DFT results

compound, symmetry, system, method, mean atomic volume [A^3/atom], experimental value
SnSi2O6, C2, -0.75% biaxial strain parallel to (001), optB88-vdW, 13.5, -
Co2Pt2GeSi3, Pm, -, PET-OMat-S (machine-learned potential), 13.8, -
In5P3As2, I-4m2, under uniaxial strain of +0.5% in the [100] direction, MACE-MPA-0 (machine-learned potential), 27.9, -
Hf3ZrO8, Amm2, -1.5% biaxial strain parallel to (010), PBEsol, 10.7, -
Cu2ZrSb2, P-3m1, -, PET-OMAD-S (machine-learned potential), 20.2, -
trigonal Te, P3121, -, PET-OMat-S (machine-learned potential), 35.2, volume 33.99 Å³/atom (diffraction)
Li2SrNb2S7, I4/mmm, -, PBEsol, 19.6, -
In3PSb2, I4/mmm, -, PET-MAD-S 1.6 (machine-learned potential), 25.7, -
beta-MnAu, -, +1.5% biaxial strain parallel to (111), SevenNet-l3i5 (machine-learned potential), 17.1, -
Co2Pd, I4/mcm, -, EAM (force field), 13.6, -
CdHgZn2S4, P3m1, -3% biaxial strain in the (0001) plane, MACE-MPA-0 (machine-learned potential), 22.4, -
Cd2SSe, P3m1, "P3m1 ordering, 17% unlike pairs", PBEsol, 26.3, -